Calculated properties

crystal	symmetry	system	measured	theory	volume [Å³ per atom]
CdCl2-type NiCl2	R-3m, no. 166	biaxially strained by -2% in the (0001) plane	unstrained NiCl2 (R-3m): volume = 20.31 Å³/atom (diffraction)	rev-vdW-DF2	18.9
monoclinic NiAuAg6In4	Cm, no. 8	biaxially strained by +1% in the (010) plane	-	PET-OMAD-S (machine-learned potential)	17.8
cubic Sc3YN	Pm-3m, no. 221	-	-	LDA	18.5
hexagonal MgSnN2	P-6m2, no. 187	-	-	PBE	13.3